Computed values

| Crystal | Symmetry | System | measured | Functional | Theoretical bandgap [eV] |
|---|---|---|---|---|---|
| In2TiBr6 | I4/m | - | - | DFT-HSE06 | 1.7 |
| NiMn2Cr2O8 | C2/m | - | - | DFT-r2SCAN | 0.7 |
| MgBe4TeSe4 | I-4 | - | - | HSEsol | 3.2 |
| KInSe2 | R-3m | start: r²SCAN | KInSe2 (C2/c): optical gap 2.71 eV (at an unstated temperature, from a Tauc plot of absorption, on a film) | GW (G0W0@r2SCAN) | 2.4 |
| NaLuSi2O4(OH)4 | P1 | - | - | r2SCAN+rVV10 | 6.0 |
| Y3V2N6 | I4/mmm | - | - | DFT-PBE | 0.0 |
| KNaAl2Te4 | I-4 | - | - | DFT-HSE06 | 2.9 |
| CsBeF3 | Pnma | - | - | DFT-HSE06 | 9.1 |
| Ag2HgI4 | I-4 | - | Ag2HgI4 (I-4): band gap 2.45 eV (nanostructure, diffuse reflectance) | DFT-HSE06 | 2.2 |
| ZnCo2MnO4 | Pmn21 | - | - | r2SCAN+U+rVV10 | 0.8 |
| Ti2Si2O7 | C2/m | - | - | DFT-r2SCAN | 1.0 |
| SrCo3O6 | P-31c | - | - | r2SCAN+U | 1.8 |
| Li2HgSc2Te5 | P3m1 | - | - | DFT-HSE06 | 0.8 |
| Co2Ga2Se2S3 | C2 | - | - | DFT-r2SCAN | 1.2 |
| LiO2 | R-3m | - | - | r2SCAN+rVV10 | 0.0 |
| NaLuO2 | R-3m | - | - | r2SCAN+rVV10 | 4.4 |
| LiBeSi3N5 | P21 | - | - | DFT-HSE06 | 6.3 |
| alpha-Rh2O3 | - | start: r²SCAN | band gap 1.4 eV (I) | GW (G0W0@r2SCAN) | 1.6 |
| AlSiS3 | C2/m | - | - | r2SCANh | 3.5 |
| KCuIn2Se4 | Cc | - | - | DFT-HSE06 | 1.7 |
| Cs4P2O7 | C2/m | - | - | DFT-r2SCAN | 5.3 |
| CaCO3 | Cmcm | - | - | an optimally tuned hybrid | 8.7 |
| Zr2SnSe6 | P-31m | - | - | DFT-HSE06 | 0.5 |
| Pt2Xe3F14 | P-1 | - | - | r2SCAN+D4 | 0.3 |